With DFT-r2SCAN, we obtain for hexagonal CuGe (space group #194) a plasma energy (a) of 9.0 eV and a plasma energy (c) of 8.0 eV. Calculations on Ni2AuGe4 (space group R-3m) with DFT-r2SCAN yield a plasma energy of 5.8 eV, a root mean square Fermi speed of 0.78 ×10⁶ m/s, a states of both spins at Fermi level of 0.33 per eV per atom, an electron phonon coupling lambda of 0.40, a transport electron phonon coupling of 0.41 and a phonon energy below which half of the transport coupling lies of 13 meV. Calculations on hexagonal SnAgY (space group #186) with DFT-r2SCAN yield a plasma energy of 1.8 eV, a root mean square Fermi speed of 0.49 ×10⁶ m/s, a coupling weighted logarithmic mean phonon energy of 12 meV, a coupling weighted root mean square phonon energy of 14 meV, a lambda times mean square phonon energy of 16 meV² and a phonon energy below which half of lambda lies of 12 meV. With DFT-r2SCAN, we obtain for Mg5PdAg4 (space group P4/mmm) a plasma energy (a) of 8.1 eV and a plasma energy (c) of 7.7 eV. Calculations on HoCo2Si2 (space group I4/mmm) with DFT-r2SCAN yield a plasma energy of 4.1 eV, a root mean square Fermi speed of 0.47 ×10⁶ m/s, a coupling weighted logarithmic mean phonon energy of 24 meV, a coupling weighted root mean square phonon energy of 32 meV, a lambda times mean square phonon energy of 180 meV² and a phonon energy below which half of lambda lies of 25 meV. With DFT-r2SCAN, we obtain for cubic ordered Hf0.5Zr0.5Al2 (space group #216) a plasma energy of 1.6 eV, a root mean square Fermi speed of 0.32 ×10⁶ m/s, a coupling weighted logarithmic mean phonon energy of 21 meV, a coupling weighted root mean square phonon energy of 25 meV, a lambda times mean square phonon energy of 44 meV² and a phonon energy below which half of lambda lies of 20 meV. With DFT-r2SCAN, we obtain for orthorhombic Pd3La3Ge (space group #44) a plasma energy of 2.8 eV, a root mean square Fermi speed of 0.38 ×10⁶ m/s, a states of both spins at Fermi level of 0.50 per eV per atom, an electron phonon coupling lambda of 0.48, a transport electron phonon coupling of 0.46 and a phonon energy below which half of the transport coupling lies of 8.2 meV. Calculations on orthorhombic Ga2PdY (space group #63) with DFT-r2SCAN yield a plasma energy (a) of 4.6 eV, a plasma energy (b) of 4.3 eV and a plasma energy (c) of 4.4 eV. With DFT-r2SCAN, we obtain for hexagonal Ni2La2GeAs (space group #187) a plasma energy (a) of 3.5 eV and a plasma energy (c) of 0.75 eV. Calculations on tetragonal Ru2LaSrGe2 (space group #99) with DFT-r2SCAN yield a plasma energy of 2.5 eV, a root mean square Fermi speed of 0.28 ×10⁶ m/s, a states of both spins at Fermi level of 0.73 per eV per atom, an electron phonon coupling lambda of 0.40, a transport electron phonon coupling of 0.44 and a phonon energy below which half of the transport coupling lies of 13 meV. Calculations on trigonal Zr6O (space group #162) with DFT-r2SCAN yield a plasma energy of 2.9 eV, a root mean square Fermi speed of 0.34 ×10⁶ m/s, a states of both spins at Fermi level of 0.57 per eV per atom, an electron phonon coupling lambda of 0.40, a transport electron phonon coupling of 0.40 and a phonon energy below which half of the transport coupling lies of 16 meV. With PBEsol + SOC, we obtain for hexagonal IrZr3Sc3Te2 (space group #189) a plasma energy (a) of 1.8 eV and a plasma energy (c) of 4.1 eV. Calculations on hexagonal Ti2GeN (space group #194) with DFT-r2SCAN yield a plasma energy of 5.2 eV, a root mean square Fermi speed of 0.52 ×10⁶ m/s, a states of both spins at Fermi level of 0.48 per eV per atom, an electron phonon coupling lambda of 0.46, a transport electron phonon coupling of 0.52 and a phonon energy below which half of the transport coupling lies of 28 meV. Calculations on orthorhombic PtLaGe2 (space group #63) with PBEsol + SOC yield a plasma energy (a) of 4.6 eV, a plasma energy (b) of 2.6 eV and a plasma energy (c) of 4.4 eV. With DFT-r2SCAN, we obtain for tetragonal ZnPd5S (space group #123) a plasma energy of 2.9 eV, a root mean square Fermi speed of 0.38 ×10⁶ m/s, a states of both spins at Fermi level of 0.33 per eV per atom, an electron phonon coupling lambda of 0.31, a transport electron phonon coupling of 0.31 and a phonon energy below which half of the transport coupling lies of 12 meV. In experiments on ScS (Fm-3m), the electron–phonon coupling constant is 0.61 (rocksalt, ceramic, by McMillan's formula, specific heat with McMillan formula). With DFT-r2SCAN, we obtain for B1 ScS a plasma energy of 6.7 eV, a root mean square Fermi speed of 0.77 ×10⁶ m/s, a states of both spins at Fermi level of 0.51 per eV per atom, an electron phonon coupling lambda of 0.89, a transport electron phonon coupling of 1.36 and a phonon energy below which half of the transport coupling lies of 14 meV. With PBEsol + SOC, we obtain for Hf2Si (space group I4/mcm) a plasma energy of 3.5 eV, a root mean square Fermi speed of 0.44 ×10⁶ m/s, a coupling weighted logarithmic mean phonon energy of 16 meV, a coupling weighted root mean square phonon energy of 20 meV, a lambda times mean square phonon energy of 100 meV² and a phonon energy below which half of lambda lies of 15 meV. Calculations on tetragonal Nb4BaO6 (space group #123) with DFT-r2SCAN yield a plasma energy of 3.3 eV, a root mean square Fermi speed of 0.52 ×10⁶ m/s, a states of both spins at Fermi level of 0.20 per eV per atom, an electron phonon coupling lambda of 0.26, a transport electron phonon coupling of 0.30 and a phonon energy below which half of the transport coupling lies of 29 meV. Calculations on MgTa3Ru4 (space group I4/mmm) with DFT-r2SCAN yield a plasma energy of 3.4 eV, a root mean square Fermi speed of 0.38 ×10⁶ m/s, a coupling weighted logarithmic mean phonon energy of 18 meV, a coupling weighted root mean square phonon energy of 19 meV, a lambda times mean square phonon energy of 160 meV² and a phonon energy below which half of lambda lies of 19 meV. Calculations on A15 OsMo3 with DFT-r2SCAN yield a plasma energy of 5.2 eV, a root mean square Fermi speed of 0.42 ×10⁶ m/s, a states of both spins at Fermi level of 0.88 per eV per atom, an electron phonon coupling lambda of 1.49, a transport electron phonon coupling of 1.52 and a phonon energy below which half of the transport coupling lies of 13 meV. Calculations on tetragonal Al3CuNd (space group #107) with DFT-r2SCAN yield a plasma energy of 4.6 eV, a root mean square Fermi speed of 0.80 ×10⁶ m/s, a coupling weighted logarithmic mean phonon energy of 19 meV, a coupling weighted root mean square phonon energy of 24 meV, a lambda times mean square phonon energy of 120 meV² and a phonon energy below which half of lambda lies of 16 meV. With PBEsol + SOC, we obtain for tetragonal PbPt5Si (space group #123) a plasma energy (a) of 2.1 eV and a plasma energy (c) of 2.7 eV. Calculations on tetragonal SnMgDy (space group #139) with DFT-r2SCAN yield a plasma energy of 3.2 eV, a root mean square Fermi speed of 0.53 ×10⁶ m/s, a states of both spins at Fermi level of 0.35 per eV per atom, an electron phonon coupling lambda of 0.21, a transport electron phonon coupling of 0.22 and a phonon energy below which half of the transport coupling lies of 15 meV. With DFT-r2SCAN, we obtain for ThCoGa (space group P-62m) a plasma energy (a) of 2.8 eV and a plasma energy (c) of 3.8 eV.